Simulation summary

According to HSE06, Tl3TaSe4 in I-43m (on the lattice of Tl3TaS4) has a calculated Eg of 2.7 eV.
At the r²SCAN level, BaGa3In in I4mm, No. 107 (with the lattice vectors of BaGa3Al) shows a lowest optical phonon frequency at Γ (imaginary shown as negative) of 39.36 1/cm.
At the r²SCAN level, SrMoF6 in I4/m, No. 87 (-2% axial strain in the [110] direction) shows a largest local spin magnetic moment μ_spin of 1.261 μ_B and a uniaxial stress σ (positive in tension) of -0.513 GPa.
According to r2SCAN+rVV10, strontium monoaluminate in Pnma, No. 62 has a calculated Eg of 5.2 eV. In experiments on SrAl2O4 (P21), the optical gap is 6.5 eV (onset of fundamental absorption in VUV spectra).
According to LAK, ScNi2Al in P63/mmc, No. 194 has a ΔHf of -0.5 eV per atom.
At the HSE12 level, LaScRh in P4/nmm, No. 129 shows a calculated Eg of 0.0 eV.
According to MN12-L, scandium orthovanadate in P2/c, No. 13 has a calculated Eg of 2.6 eV. Experimentally, ScVO4 (I41/amd) has an optical gap of 3.49 eV (77 K, lowest band of the luminescence excitation spectrum).
At the HSE06 level, VCr2 in Fd-3m, No. 227 shows a volume of 12 Å^3/atom.
According to OFR2, WRuCoNi in Pmmm, No. 47 (biaxially strained by +3% in the (001) plane) has a density of states within about 0.2 eV of the Fermi energy of 0.759 states/eV per atom, a Fermi velocity averaged over the Fermi surface of 2.920 10⁵ m/s, a degree of spin polarisation around EF of -1.84 % and a largest local spin magnetic moment μ_spin of 0.877 μ_B.
According to SOGGA, CuLu3Sb2Te2 in P-4m2, No. 115 has a ΔHf of -0.4 eV per atom.
At the PBEsol level, Sc3Sb2Se in Immm, No. 71 (-3.6% [100] uniaxial strain, lateral dimensions fixed) shows a density of states within about 0.2 eV of the Fermi energy of 0.352 states/eV per atom, an elastic strain energy of 12.68 meV/atom and a uniaxial stress σ (positive in tension) of -5.171 GPa.
According to optPBE-vdW, Na2YScSe4 in P2/m, No. 10 has a volume of 25 Å^3/atom.
According to r2SCAN+D3(BJ), Zn4SeS3F4 in P1, No. 1 has an average ε∞ of 3.361 and a n_avg (long-wavelength limit, mean over directions) of 1.833.
At the HSE06 level, PbMgSnSe3 in Imm2, No. 44 shows a CBM effective mass of 0.20 m_e.
According to PBEsol, K2BaSrI6 in R3 (-1% biaxial strain in the (0001) plane) has an elastic strain energy of 0.467 meV/atom and a mean biaxial stress (tension positive) of -0.152 GPa.
At the r²SCAN level, Rb4Se3S in P3m1, No. 156 shows a volume of 37 Å^3/atom.
At the PBEsol level, NaCN in Cc shows a volume of 16 Å^3/atom.
At the HSE06 level, NiCuZnAl in Cmm2, No. 35 shows a calculated Eg of 0.0 eV.
According to PBEsol, K2Li2SnSe4 in C2/m has a lowest optical phonon frequency at Γ (imaginary shown as negative) of 70.00 1/cm.
According to MACE-MPA-0 (machine-learned potential), LaZnGe in P6/mmm, No. 191 has an elastic tensor component C44 of 29.99 GPa, a Poisson's ratio from the Hill-averaged bulk and shear moduli of 0.343, a longitudinal acoustic velocity (polycrystalline average) of 3.721 km s⁻¹, a vt (polycrystal) of 1.817 km s⁻¹ and a Debye temperature from elastic constants of 210.5 K.
At the PET-OMat-S (machine-learned potential) level, cubic antiperovskite Ca3GeO in Pm-3m shows a lowest optical phonon frequency at Γ (imaginary shown as negative) of 104.4 1/cm.
At the RPA@PBEsol level, MgNbCo2 in P4/mmm (remark: doubtful: it includes the strain energy of another functional's geometry) shows a ΔHf of 0.0 eV per atom.
At the PBEsol level, Pd3SnSe5 in R3 shows a bulk modulus B of 75 GPa.
At the HSE06 level, MoW3O6 in R3 shows a vt (polycrystal) of 4.094 km s⁻¹ and a Debye temperature from elastic constants of 619.7 K.